First-principles data

formula, symmetry, system, functional, remark, result, experiment
hexagonal VN (vanadium nitride), P6_3mc, -, PBE, -, mass density 5.037 g cm⁻³; nearest-neighbor distance averaged over all atoms 1.866 Å; unit cell dimension a 3.007 Å; c lattice constant 5.470 Å; smallest separation between any vanadium atom and another atom 1.866 Å, "VN (B1 rock-salt, Fm-3m): density = 6.102 g/cm³ (calculated from X-ray lattice constant)"
TiSn3O8, I-42m, -, LAK, -, mean atomic volume 11.2 Å^3/atom, -
orthorhombic KFeTiF6, Imma, -, PBE+U, -, max. atomic spin moment ms 3.790 Bohr magnetons, -
monoclinic Mo4Se4TeS3, Cm, -, PET-OMAD-S+D3(BJ) (machine-learned potential), -, lowest ω_opt(Γ) (< 0 if imaginary) 33.50 cm-1, -
cubic HfIn3N4, Pm-3m, -, PBE, -, mean atomic volume 13.1 Å^3/atom, -
ZrN, P63/mmc, "-3% uniaxial strain along [1-100], other dimensions held", PBE, -, "mean density of states in a window of roughly ±0.2 eV centred on EF 0.279 states/eV per atom; E_strain 17.33 meV per atom; uniaxial stress (+ tensile, − compressive) -15.27 GPa", -
rhombohedral Li8PbO6 (octalithium plumbate), R-3, -, PBE, -, mean atomic volume 9.5 Å^3/atom, volume = 9.24 Å³/atom (diffraction)
tetragonal Sr2TiMnO6, P4/mmm, -, PET-OMat-S (machine-learned potential), not the ground state, lowest ω_opt(Γ) (< 0 if imaginary) -37.39 cm-1, -
trigonal Te, P3221, -, PBE, -, VRH shear modulus G 16.25 GPa; E_Hill 39.53 GPa; elastic constant C11 32.83 GPa; elastic constant C12 7.84 GPa; elastic constant C13 21.84 GPa, "shear modulus = 16.7 GPa (polycrystal, 298 K), Young's modulus = 41.2 GPa (291 K), C11 = 32.6 GPa (at room temperature, on a single crystal), C12 = 9 GPa (single crystal, 293 K, ultrasonic), C13 = 25.7 GPa (single crystal)"
orthorhombic ordered NiGe0.5Si0.5, Pmc2_1, "(001)-plane biaxial strain: +3%, cell clamped out of plane", LDA, -, mean density of states in a window of roughly ±0.2 eV centred on EF 0.313 states/eV per atom; E_strain 23.98 meV per atom; avg. in-plane stress (+ = tension) 10.04 GPa, -
trigonal Sc2InGa3N6, P31m, -, PBEsol, doubtful, reciprocal of the direction-averaged inverse hole effective mass 4.292 m₀, -
SnGeBi4Te8, -, "2D sheet, in-plane strain: +1.2%, biaxial", PBEsol, doubtful, reciprocal of the direction-averaged inverse hole effective mass 0.569 m₀, -
ordered Hf0.5Ti0.5S3, -, 2D sheet, LDA, -, reciprocal of the direction-averaged inverse hole effective mass 0.398 m₀, -
monoclinic CaBrCl (calcium bromide chloride), P2/m, +2.4% (001) biaxial strain, PBEsol, -, reciprocal of the direction-averaged inverse hole effective mass 1.256 m₀; E_strain 2.018 meV per atom; avg. in-plane stress (+ = tension) 0.645 GPa, -
monoclinic Ta2Nb4CN2, C2, uniaxially strained by -0.5% along [001], PBEsol, -, mean atomic volume 13.4 Å^3/atom, -
hexagonal ordered Si0.5Ge0.5, P-6m2, uniaxially strained by +1% along [11-20], PET-OMat-S (machine-learned potential), -, mean atomic volume 22.1 Å^3/atom, -
trigonal ordered Sn0.75Ge0.25Se2, P-3m1, -, LDA, -, mean atomic volume 23.9 Å^3/atom, -
monoclinic GeHf2N4, Pm, -, r2SCAN, -, effective mass of electrons 0.42 m₀, -
CoPd3Sn2Bi2, Cmc21, -, PBE, -, max. atomic spin moment ms 0.950 Bohr magnetons, -
BeZr2Co5C2, P4/mbm, -, PBE, -, mean atomic volume 10.8 Å^3/atom, -
monoclinic HfWO4, Pc, -1.6% (010) biaxial strain, PET-MAD-S 1.6 (machine-learned potential), -, mean atomic volume 10.8 Å^3/atom, -
tetragonal NaAg2PS4, I-42m, -, RPBE, -, reciprocal of the direction-averaged inverse hole effective mass 0.650 m₀, -
HfTiSi2, P21/m, -, LAK, -, mean density of states in a window of roughly ±0.2 eV centred on EF 0.237 states/eV per atom, -
trigonal Cs2PdC2, P-3m1, -, PBE, -, elastic constant C33 189.8 GPa; elastic constant C44 4.06 GPa; Hill-averaged Poisson ratio 0.322, -
face-centered cubic silver, -, -, PBEsol, -, mean atomic volume 16.7 Å^3/atom, volume = 17.06 Å³/atom (diffraction)
tetragonal Pb2RuNbO6, I4/m, -, PBEsol, -, mean density of states in a window of roughly ±0.2 eV centred on EF 0.336 states/eV per atom; spin polarisation in the vicinity of the Fermi level -69.72 %; max. atomic spin moment ms 0.749 Bohr magnetons, -
ferroelectric lithium niobate, -, uniaxially strained by -1.2% along [0001], PBE, -, mean atomic volume 10.8 Å^3/atom, "unstrained LiNbO3 (R3c): volume = 10.61 Å³/atom (293 K, diffraction)"
rhombohedral PbZnSSe, R3m, -, GLLB-SC, -, reciprocal of the direction-averaged inverse hole effective mass 1.281 m₀, -
MnCo, P-6m2, -, LDA (VWN), -, mean density of states in a window of roughly ±0.2 eV centred on EF 1.302 states/eV per atom; mean magnitude of the group velocity on the Fermi surface 3.193 10⁵ m/s, -
SrPbDySbO6, F-43m, -, PBE, -, formation energy per atom -2.19 eV atom⁻¹, -
cubic perovskite cesium lead fluoride, -, -1.5% (001) biaxial strain, HSE06@PBE, -, computed energy band gap 3.43 eV, -
ZrGe3O8, C222, -2% biaxial strain in the (100) plane, rigid-ion Morse (force field), -, E_strain 9.634 meV per atom; avg. in-plane stress (+ = tension) -6.990 GPa, -